Task: estimate the PET-MAD-S 1.6 (machine-learned potential) result for LuRu<sub>3</sub>Si<sub>2</sub> (P6/mmm).
Answer: elastic tensor component C<sub>44</sub> 118.3 GPa, isotropic Poisson ratio (VRH) 0.281, longitudinal sound velocity v<sub>l</sub> (polycrystalline) 5.916 km/s, v<sub>t</sub> (polycrystal) 3.262 km/s and elastic Debye temperature θ<sub>D</sub> 434.0 K

Q: What does DFT (PBEsol) give for SrZn<sub>2</sub>Sb<sub>2</sub> (P-3m1)?
A: The calculated density is 5.814 g/cm³, the average nearest-neighbor distance is 2.807 angstrom, the lattice constant a is 4.475 angstrom, the lattice parameter c is 7.607 angstrom and the average Sb-site bond length (4 nearest neighbors) is 2.706 angstrom.
Measurements on SrZn2Sb2 (P-3m1) find a = 4.503, c = 7.721 Å (polycrystal).

Q: What does DFT (PBE) give for Ni4AgCuSn2 (P4/mmm) (-2% biaxial strain in the (100) plane)?
A: The mean density of states in a window of roughly ±0.2 eV centred on E<sub>F</sub> is 0.574 states/eV per atom, the strain energy is 8.575 meV atom⁻¹ and the average in-plane stress (tensile positive) is -5.074 GPa.

Q: What does PET-MAD-S 1.6 (machine-learned potential) give for ZrPdSi<sub>2</sub> (Pmn2<sub>1</sub>) (uniaxial strain ∥ [001]: +1%)?
A: The strain energy is 0.930 meV atom⁻¹ and the σ (uniaxial, tension positive) is 1.941 GPa.

Q: What does PET-MAD-S 1.6 (machine-learned potential) give for TaSiC<sub>2</sub> (P6<sub>3</sub>mc)?
A: The cell volume per atom is 12 Å³ per atom.

Q: What does PET-OMAD-S+D3(BJ) (machine-learned potential) give for InGaSe<sub>2</sub> (R3m) (uniaxial strain ∥ [1-100]: +4.5%)?
A: The strain energy is 9.827 meV atom⁻¹ and the σ (uniaxial, tension positive) is 2.813 GPa.

Task: estimate the revPBE result for fcc Cu (+2% isotropic strain within the (001) plane).
Answer: average v<sub>F</sub> 10.99 10⁵ m/s

Q: What does DFT (PBE) give for TaNb3VN5 (Cm) (-2.4% biaxial strain in the (001) plane)?
A: The mean density of states in a window of roughly ±0.2 eV centred on E<sub>F</sub> is 0.135 states/eV per atom.

Q: What does optB86b-vdW give for K<sub>2</sub>Li<sub>8</sub>TaNbO<sub>10</sub> (P1) (+1.6% equibiaxial strain in (010), other strain components zero) (remark: doubtful)?
A: The CBM effective mass is 5.14 m0.

Task: estimate the PBE0 result for wurtzite SiGe (uniaxial strain ∥ [11-20]: -1.2%).
Answer: calculated minimum direct band gap 1.817 eV

Q: What does DFT (PBE) give for CdPtF<sub>6</sub> (R-3) (remark: without LO-TO splitting)?
A: The maximum zone-center phonon frequency (no LO-TO splitting) is 576 cm^-1.

Q: What does DFT (PBE) give for GaAlNAs (P3m1) (-1% biaxial strain in the (0001) plane)?
A: The cell volume per atom is 16 Å³ per atom.